Simulation summary

r2SCAN meta-GGA run on ordered Hg0.5Zn0.5S (I-42d) finished: net magnetization = 0.0 Bohr magnetons per atom
r2SCAN meta-GGA run on MgCa5B2N6 (Cmmm) finished: net magnetization = 0.0 Bohr magnetons per atom
r2SCAN meta-GGA run on CuLaLi2As2 (P3m1) finished: net magnetization = 0.0 Bohr magnetons per atom
r²SCANh run on CdGeN2 (Pna21) finished: net magnetization = 0.0 Bohr magnetons per atom
r2SCAN meta-GGA run on B2 TlSm (remark: 4f moments left out) finished: net magnetization = 0.0 Bohr magnetons per atom
HSE06 hybrid DFT run on Mn3NiAc4O12 (R-3) finished: net magnetization = 0.7 Bohr magnetons per atom
r2SCAN meta-GGA run on Ga6Zn4Mg2Sr3 (I4/mmm) finished: net magnetization = 0.0 Bohr magnetons per atom
r²SCAN+D4 run on SiHBr3 (P212121) finished: net magnetization = 0.0 Bohr magnetons per atom
r²SCAN+rVV10 run on SrRa2I6 (P-3m1) finished: net magnetization = 0.0 Bohr magnetons per atom
DFT (PBE) run on UMn2Ge2 (I4/mmm) finished: net magnetization = 0.3 Bohr magnetons per atom; vs experiment: saturation moment per atom = 1.23 μB (single crystal, pulsed-field magnetisation along the easy c axis)
r²SCAN+U run on Mo2Fe2O9 (I4/m) finished: net magnetization = 0.0 Bohr magnetons per atom
r2SCAN meta-GGA run on LaAgF4 (I4/mcm) finished: net magnetization = 0.0 Bohr magnetons per atom
r²SCAN+rVV10 run on Hg2O (Pccn) finished: net magnetization = 0.0 Bohr magnetons per atom
r2SCAN meta-GGA run on Au2ZnNa2Te3 (P63mc) finished: net magnetization = 0.0 Bohr magnetons per atom
r²SCAN+U run on PtNi2Mg4O8 (C2/m) finished: net magnetization = 0.0 Bohr magnetons per atom
r2SCAN meta-GGA run on Ga2Pd (Fm-3m) finished: net magnetization = 0.0 Bohr magnetons per atom
r2SCAN meta-GGA run on Co2WGa (Fm-3m) finished: net magnetization = 0.7 Bohr magnetons per atom
r2SCAN meta-GGA run on CuF3 (Fd-3m) finished: net magnetization = 0.0 Bohr magnetons per atom
r2SCAN meta-GGA run on GdPt3B2 (P6/mmm) finished: net magnetization = 1.2 Bohr magnetons per atom
r²SCAN+rVV10 run on CrCa3S4 (Cmce) finished: net magnetization = 0.5 Bohr magnetons per atom
DFT (PBE) run on ScFe4Al8 (I4/mmm) finished: net magnetization = 0.0 Bohr magnetons per atom
r2SCAN meta-GGA run on YCoNi4 (Pmc21) finished: net magnetization = 0.5 Bohr magnetons per atom
r²SCAN+rVV10 run on Cs2LiIrCl6 (P-3m1) finished: net magnetization = 0.0 Bohr magnetons per atom
r2SCAN meta-GGA run on IrW2Ta6 (R-3) finished: net magnetization = 0.0 Bohr magnetons per atom
r2SCAN meta-GGA run on Al2FeO4 (Fd-3m) finished: net magnetization = 0.0 Bohr magnetons per atom
r2SCAN meta-GGA run on LiBO2 (P-4m2) finished: net magnetization = 0.0 Bohr magnetons per atom
r2SCAN meta-GGA run on Ta2Hf3Si3N (P63/mcm) finished: net magnetization = 0.0 Bohr magnetons per atom
r²SCAN+rVV10 run on TlZn3PS3 (R3m) finished: net magnetization = 0.0 Bohr magnetons per atom
r²SCAN+rVV10 run on Sr3SnSe4 (Cmc21) finished: net magnetization = 0.0 Bohr magnetons per atom
DFT (PBEsol) run on Ti4H3 (I-43d) finished: net magnetization = 0.0 Bohr magnetons per atom
r2SCAN meta-GGA run on AgTlOF2 (Pnma) finished: net magnetization = 0.0 Bohr magnetons per atom
r2SCAN meta-GGA run on Ac4O5Te (I-4m2) finished: net magnetization = 0.0 Bohr magnetons per atom